When YCdInO₄ (space group R3m) is calculated with PBEsol, the V/N is 15.0 Å³ per atom.

When VMoTe₄ (space group P6̄m2) is calculated with LDA, the magnetic moment is 0.08 Bohr magnetons per atom.

When NbMn2 (space group P63/mmc) is calculated with PBEsol, the theoretical density is 8.846 g cm⁻³, the average nearest-neighbor distance ⟨dNN⟩ is 2.479 angstrom, the cell length a is 4.751 angstrom, the cell length c is 7.789 angstrom and the mean Nb-site bond distance (CN = 16) is 2.817 angstrom. In experiments on it, a = 4.88, c = 7.98 Å (C14 Laves, MgZn2-type, 100 K, single crystal XRD).

We ran PBE on fcc Co and found that its Debye temperature (elastic) is 497.1 K. As measured, Co (Fm-3m) has a Debye temperature of 410 K (cubic).

We ran PBEsol on LaTaN₂O (space group Fmmm) and found that its calculated lowest direct band-gap energy E_dir is 0.796 eV. Measurements on LaTaN2O (alloy, Imma) find a band gap of 2.0 eV (optical measurement).

We ran PBE+D3(BJ) on Ga₄TeSeS₂ (space group P3m1) (-2% uniaxial strain parallel to [11̄00]) and found that its lowest zone-center optical phonon frequency (negative if imaginary) is 22.13 cm⁻¹.

When a 2D sheet of CdTiCl₆ (ε_biax = +2.4% in plane) is calculated with HSE06, the EA is 5.40 eV.

When SnSiO₄ (space group Cmmm) ((001) plane strained biaxially by +2.4%) is calculated with PBEsol, the V/N is 10.3 Å³ per atom.

When AlB₅N₆ (space group P6̄2m) is calculated with PBE+D3(BJ), the V/N is 9.4 Å³ per atom.

When thiospinel CuTi₂S₄ (space group Fd3̄m) ((001) plane strained biaxially by -1%) is calculated with GFN1-xTB (tight binding), the V/N is 17.7 Å³ per atom. As measured, unstrained CuTi2S4 (Fd-3m) has a volume of 17.89 Å³/atom (293 K, diffraction).

When Ga₂AlB₃Sb₆ (space group P3m1) is calculated with PBE+D3(BJ), the calculated Eg is 0.00 eV.

We ran r2SCAN on PtRuNi₂Si₄ (space group Pm) and found that its DOS within ~0.2 eV of EF is 0.310 states/eV per atom.

When a sheet of In2SeS is calculated with PBE (remark: doubtful), the IP is 6.23 eV.

When CsKCl₂ (space group R3̄m) ((0001) plane strained biaxially by -0.5%) is calculated with GW (G0W0@PBE), the calculated lowest direct band-gap energy E_dir is 7.686 eV.

We ran PBE+D3(BJ) on Sn3ZrSe6Te2 (space group Pm) and found that its formation energy is -0.50 eV/atom.

When NaLiY2Se4 (space group Cm) is calculated with r2SCAN, the formation energy is -1.96 eV/atom.

When NiO (space group R3̄m) is calculated with HSE06, the calculated Eg is 4.65 eV. In experiments on it, the band gap is 4.0 eV (powder, O K-edge x-ray emission and absorption).

We ran PET-OMat-S (machine-learned potential) on NiCu₂Ru (space group P4/mmm) (remark: without LO-TO splitting) and found that its highest optical phonon frequency at Γ is 249 cm⁻¹.

When ZrTa₄C₅ (space group R3̄m) (+3% biaxial strain in (0001), no Poisson relaxation) is calculated with PBEsol, the DOS within ~0.2 eV of EF is 0.288 states/eV per atom, the strain energy is 43.63 meV atom⁻¹ and the average of the two in-plane principal stresses (tension taken as positive) is 19.87 GPa.

When Cs₂HgSe (space group Fm3̄m) is calculated with vdW-DF-C09, the lowest zone-center optical phonon frequency (negative if imaginary) is 53.87 cm⁻¹.

We ran GW (G0W0@PBEsol) on rock-salt SnSe (space group Fm-3m) (remark: doubtful: the step to a band edge, which was taken from another method's bands, may not hold here) and found that its calculated Eg is 0.19 eV. In the lab, SnSe (orthorhombic (GeS-type, Pnma)) shows a band gap of 0.99 eV (single crystal, 20 K, x-polarised optical absorption).

When WSnSe₄ (space group P3m1) is calculated with rVV10, the DOS within ~0.2 eV of EF is 0.335 states/eV per atom.

When Pt3Cd3Ge2 (space group Pmm2) is calculated with rSCAN (remark: doubtful: it includes the strain energy of another functional's geometry), the formation energy is -0.10 eV/atom.

When Fe₂Co₂N (space group P4/mmm) is calculated with PBE, the magnetic moment is 1.59 Bohr magnetons per atom.

We ran LDA on Al2In2BiAs2Sb (space group Pmm2) (-3% uniaxial strain along [010], other dimensions held) and found that its strain energy is 7.808 meV atom⁻¹ and its uniaxial stress σ (positive in tension) is -2.976 GPa.

When In₂GaAlSe₆ (space group P6̄m2) is calculated with PBEsol, the bulk modulus B0 is 65 GPa.

We ran PBEsol on HfZrNb2O8 (space group Amm2) and found that its V/N is 10.6 Å³ per atom.

We ran WC on diamond cubic Si (space group Fd-3m) and found that its Poisson's ratio νH in the Hill approximation is 0.230, its hardness (Vickers, empirical estimate) is 8.986 GPa, its longitudinal sound velocity vl (polycrystalline) is 8.619 km s⁻¹, its isotropic aggregate VS is 5.106 km s⁻¹ and its Debye temperature (elastic) is 615.9 K. Experiment gives it a Poisson's ratio of 0.27 (298 K), a Knoop hardness of 1150 kgf/mm² (diamond, 300 K), a longitudinal speed of sound of 9 km/s (293 K), a transverse speed of sound of 5.34 km/s and a Debye temperature of 625 K (diamond type).

When PbSiGe₂ (space group P4̄m2) ((001) plane strained biaxially by +1%) is calculated with PBEsol, the DOS within ~0.2 eV of EF is 0.086 states/eV per atom, the strain energy is 1.402 meV atom⁻¹ and the average of the two in-plane principal stresses (tension taken as positive) is 0.883 GPa.

We ran r2SCAN on Hf₂ZrSnS₈ (space group R3m) and found that its DOS within ~0.4 eV of EF is 0.304 states/eV per atom.

When BaSnO₂S (space group P4/mmm) is calculated with SevenNet-0 (machine-learned potential), the V/N is 18.4 Å³ per atom.

We ran PBEsol on CaCo4O8 (space group R-3m) (+1% uniaxial strain along [0001]) and found that its cell length a is 5.574 angstrom, its cell length c is 16.35 angstrom, its theoretical density is 4.571 g cm⁻³, its average nearest-neighbor distance ⟨dNN⟩ is 1.908 angstrom, its shortest O–neighbor distance in the first coordination shell is 1.855 angstrom and its longest center-to-vertex distance in the O coordination polyhedron is 1.883 angstrom.